Simulation summary

## Rb4HgP2 (R-3m)
PBEsol results
calculated minimum vertical band gap: 0.934 eV

## open-framework elemental silicon (Si24), +1% (010) biaxial strain
GFN1-xTB (tight binding) results
V/N: 24.1 Å3/atom
experiment: unstrained Si (Fd-3m): volume 20.02 Å³/atom (diffraction)

## GaGeIO6 (P312, No. 149)
PBEsol results
ΔHf: -0.95 eV atom⁻¹

## B19 TiPt (Pmma, No. 51), +2% (001) biaxial strain
r2SCAN results
V/N: 15.8 Å3/atom
experiment: unstrained TiPt (Pm-3m): volume 16.26 Å³/atom (diffraction)